First-principles data

## NiSi (Pmmn)
DFT (r2SCAN) results
a: 2.948 Å
unit cell dimension b: 3.284 Å
lattice constant c: 4.671 Å
ρ: 6.373 g/cm3
average distance from each atom to its closest neighbor: 2.335 Å
shortest interatomic distance d_min: 2.335 Å
measured: a = 3.027 Å (powder XRD, on the paper's own axes); NiSi (B31 (MnP type), Pnma): density = 5.86 g/cm³

## AgLa2Si3 (P-6m2)
DFT (LDA) results
mean density of states in a window of roughly ±0.2 eV centred on E_F: 0.574 states/eV per atom

## AlGaHgS3Se (P1), H_i[0], 35-atom cell
DFT-PBEsol results
calculated maximum bandgap in the neighbourhood of the Fermi energy: 1.566 eV
calculated energy separation between the highest filled and lowest empty states: 0.000 eV

## MgAl2O4 (I41/amd), P substituting for Al, 1 in 8
DFT-PBEsol results
calculated maximum bandgap in the neighbourhood of the Fermi energy: 2.329 eV
calculated energy separation between the highest filled and lowest empty states: 2.329 eV

## Ni4Pd3PtSi8 (Pm), Al_Ni (10-fold site), 1 in 8
SevenNet-l3i5 (machine-learned potential) results
ΔE_sub: 1.37 eV

## AlNiFeTi (F-43m), V_Ni[0], 32-atom cell, from the pure elements
PET-OMat-S (machine-learned potential) results
E_f: 1.57 eV

## AlMnNb6 (Pm-3), Mn_Al[0], 32-atom cell
DFT-PBEsol results
mean radial shift ⟨Δr⟩ of the defect's first neighbours (negative if inward): -0.041 Å
greatest distance moved by any host atom: 0.041 Å

## Sr2AuCu (P21/m), (100) surface, 11.5 Å film
vdW-DF results
calculated band gap: 0.00 eV

## NiTiGe (P4/nmm), V_Ni[0], 24-atom cell
DFT (LDA) results
mean density of states in a window of roughly ±0.4 eV centred on E_F: 0.569 states/eV per atom

## AlPd4YMg2 (R-3m), (10-10) surface, 3.9 Å film
DFT (r2SCAN) results
average distance from each atom to its closest neighbor: 2.569 Å
height difference between the highest and lowest nuclei in the film: 3.350 Å
shortest interatomic distance d_min: 2.373 Å

## LuFrSe2 (R-3m)
r2SCAN+rVV10 results
E_form: -1.93 eV atom⁻¹

## CdCaPH (P6_3mc), (11-20) surface, 8.4 Å film
HISS results
conduction band minimum below the vacuum level: 2.37 eV

## InZn2Ca2 (P4/mbm)
DFT (r2SCAN) results
mean density of states in a window of roughly ±0.4 eV centred on E_F: 0.546 states/eV per atom

## Mg2Ti4CN (P-3m1), P substituting for C, 1 in 4
DFT (r2SCAN) results
ΔE_sub: 0.82 eV

## corundum-type Ti2O3 (R-3c)
optB88-vdW results
remark: doubtful: it includes the strain energy of another functional's geometry
E_form: -3.29 eV atom⁻¹
measured: formation enthalpy = -3.1525 eV/atom (298 K)

## Nb4Ru5Co (C2/m), (110) surface, 11.9 Å film
hybrid DFT (HSE06) results
WF: 4.09 eV